First-principles data

We ran r2SCAN meta-GGA on alpha-MnAs (P63/mmc) and found that its bulk modulus is 70 GPa. Experimentally, it has a bulk modulus of 28.8 GPa (single crystal, Reuss value from compliances measured by Dörfler and Bärner).
We ran r2SCAN meta-GGA on BaAu2SnSe4 (I222) and found that its bulk modulus is 28 GPa.
We ran r2SCAN+rVV10 on Laves phase CsBi2 (Fd-3m) and found that its bulk modulus is 32 GPa.
We ran r2SCAN meta-GGA on TaNbC2 (P4/nmm) and found that its bulk modulus is 326 GPa.